Crystal	Symmetry	System	experiment	Method	Remark	Result
TaW<sub>3</sub>	P4/mmm	-	-	DFT (LDA)	-	electronic density of states near the Fermi level (within about 0.2 eV) 0.369 states/eV per atom; average Fermi velocity 8.085 10⁵ m/s
Pb4Se3Te	Imm2	-	-	DFT (LDA)	-	theoretical bandgap 0.8 eV
V<sub>2</sub>Nb<sub>5</sub>	R-3m	-	-	DFT-HSE06	-	volume per atom 16 Å³/atom
GaP	P4<sub>2</sub>/mnm	-	GaP (F-43m): refractive index 2.964 (at 10000 nm); GaP (cubic, F-43m): electronic permittivity 9.1	r²SCAN+D3(BJ)-ATM	-	mean high-frequency relative permittivity 8.833; zero-frequency electronic refractive index (directional average) 2.972
La2Pd4Pt3AuAg2	Pm	-	-	DFT-HSE06	-	volume per atom 19 Å³/atom
Mg<sub>2</sub>HgGe	Fm-3m	-	-	BLYP	-	volume per atom 21 Å³/atom
Ag<sub>3</sub>NbSe<sub>4</sub>	P-43m	-	-	PET-MAD-S 1.6+D3(BJ) (machine-learned potential)	-	formation energy from the elements -0.4 eV atom⁻¹
inverse Heusler Fe<sub>2</sub>CoSi	F-43m	-	saturation moment per atom 1.248 μB (inverse Heusler Xa (Hg2CuTi type))	DFT (LDA)	-	total magnetic moment per atom 1.2 Bohr magnetons per atom
SbNTe	P2<sub>1</sub>/c	+1% biaxial strain parallel to (001)	-	HSE06+D3(BJ)	doubtful: the cells may differ in a second way, such as a distortion that only some of them made, so their differences needn't come from the stated change	theoretical direct band gap 1.298 eV
V<sub>3</sub>Ag	Cmmm	-	-	PET-OMAD-S (machine-learned potential)	without LO-TO splitting	maximum zone-center phonon frequency (no LO-TO splitting) 249 1/cm
LaB<sub>2</sub>C<sub>2</sub>	I4/mcm	-	-	PET-MAD-S 1.6 (machine-learned potential)	-	formation energy from the elements -0.6 eV atom⁻¹
Li<sub>2</sub>N<sub>3</sub>Br	P4/mbm	-	-	DFT-HSE06	-	ρ<sub>calc</sub> 2.541 g/cm³; mean NN distance 1.930 angstrom; lattice constant a 5.284 angstrom; cell length c 6.358 angstrom; ⟨d⟩ from the Li site to its 4 NNs 2.458 angstrom
rock salt ScSe	Fm-3m	+2% biaxial strain parallel to (001)	-	DFT-HSE06	-	theoretical bandgap 0.0 eV
CsBH<sub>4</sub>	F-43m	-	-	SCAN0	-	theoretical direct band gap 7.831 eV
Sc2Pd2Zn	Immm	on the lattice of Sc2Ni2Zn	-	DFT-r2SCAN	-	electronic density of states near the Fermi level (within about 0.2 eV) 0.573 states/eV per atom; ħω_p (directional average) 4.565 eV; directionally averaged resistivity–mean free path product 11.99 10⁻¹⁶ Ω m²
GaIn2BP4	Pm	-	-	DFT-PBEsol	-	volume per atom 20 Å³/atom
wurtzite ZnO	-	(10-10) in-plane biaxial strain of -3%, no out-of-plane cell relaxation	unstrained ZnO (P63mc): highest zone-centre phonon 551.7 cm⁻¹ (single crystal, 10 K, inelastic neutron scattering)	DFT-HSE06	without LO-TO splitting	maximum zone-center phonon frequency (no LO-TO splitting) 587 1/cm
B2 NiAl	-	-	-	LAK	-	electronic density of states near the Fermi level (within about 0.2 eV) 0.432 states/eV per atom; average Fermi velocity 6.717 10⁵ m/s
V<sub>2</sub>RhSi<sub>2</sub>	P4/mbm	with the lattice vectors of Ti<sub>2</sub>RhSi<sub>2</sub>	-	DFT-HSE06	-	total magnetic moment per atom 0.6 Bohr magnetons per atom
GaAl<sub>4</sub>P<sub>3</sub>As<sub>2</sub>	R3m	-	-	DFT (LDA)	-	formation energy from the elements -0.5 eV atom⁻¹
Ti<sub>3</sub>MoC<sub>3</sub>N	Amm2	-	-	DFT-r2SCAN	-	electronic density of states near the Fermi level (within about 0.2 eV) 0.363 states/eV per atom
CoAgTe<sub>4</sub>	P2/m	at p = 0.5 GPa	-	BEEF-vdW	-	electronic density of states near the Fermi level (within about 0.2 eV) 0.590 states/eV per atom
CdNiSnSe<sub>4</sub>	I-4	with the lattice vectors of CdZnSnSe<sub>4</sub>	-	DFT-r2SCAN	-	total magnetic moment per atom 0.3 Bohr magnetons per atom
BaCaZn2Si2	P-3m1	on the lattice of BaCaZn2Ge2	-	HSEsol	-	electronic density of states near the Fermi level (within about 0.2 eV) 0.108 states/eV per atom